Calculated properties

r2SCAN run on Sr2CoAuO (P4/mmm) finished: formation enthalpy = -1.10 eV/atom
r2SCAN run on Al1 B3 N3 Sb1 (R3m) finished: formation enthalpy = -0.23 eV/atom
LDA run on Ga1 Zr3 (Pm-3n) finished: formation enthalpy = -0.36 eV/atom
rVV10+SOC run on Al1 Au2 Pt1 (I4/mcm) (remark: doubtful: it includes the strain energy of another functional's geometry) finished: formation enthalpy = -0.30 eV/atom
PBEsol run on MoCo2Al3 (P4/mmm) finished: formation enthalpy = -0.43 eV/atom
r2SCAN run on lithium platinate (C2/m) finished: formation enthalpy = -1.50 eV/atom
PBEsol run on Sn2PtS3Se3 (P3m1) (remark: doubtful: it includes the strain energy of another functional's geometry) finished: formation enthalpy = -0.38 eV/atom
HSE06 run on perovskite YRuO3 finished: formation enthalpy = -2.36 eV/atom
PBEsol run on Pt2 Si2 Y1 (I4/mmm) finished: formation enthalpy = -1.09 eV/atom
r2SCAN run on ScW2Al4 (I4/mmm) finished: formation enthalpy = -0.31 eV/atom
r2SCAN-L run on Ni3 W1 (P63/mmc) finished: formation enthalpy = -0.01 eV/atom
r2SCAN run on Na2WO4 (Fd-3m) finished: formation enthalpy = -2.35 eV/atom; vs experiment: formation enthalpy = -1542 kJ/mol (298 K, Kubaschewski's thermochemical tables)
SOGGA11 run on normal spinel magnesium orthostannate (Fd-3m) finished: formation enthalpy = -1.86 eV/atom
MACE-MPA-0 (machine-learned potential) run on Au1 Ir1 Ti4 (P4/mmm) finished: formation enthalpy = -0.54 eV/atom
PBEsol run on ordered Mg0.5Zn0.5Ag (P4/mmm) finished: formation enthalpy = -0.15 eV/atom
PET-OMat-S (machine-learned potential) run on Al4 As4 Ga1 In1 P2 (Cm) finished: formation enthalpy = -0.44 eV/atom
r2SCAN run on Na2SnSTe2 (P3m1) finished: formation enthalpy = -0.65 eV/atom
MACE-MPA-0 (machine-learned potential) run on Mn2 Pb2 S3 Te1 (Pm) (remark: not the ground state) finished: formation enthalpy = -0.41 eV/atom
PET-OMAD-S (machine-learned potential) run on Ca6 Se8 Zr1 (Fm-3m) finished: formation enthalpy = -1.90 eV/atom
GAM run on Hf3ScTi4P4 (I4mm) finished: formation enthalpy = -0.90 eV/atom
HSE06 run on Ba1 Cd1 Cl2 H2 O2 (P3m1) finished: formation enthalpy = -1.63 eV/atom
PET-OMat-S (machine-learned potential) run on GaZn2Ge (R3m) finished: formation enthalpy = 0.14 eV/atom
r2SCAN run on Cl6 Os1 Tl1 (R-3m) finished: formation enthalpy = -0.81 eV/atom
PBEsol run on Cs1 F5 K1 Rb3 (Cm) finished: formation enthalpy = -2.67 eV/atom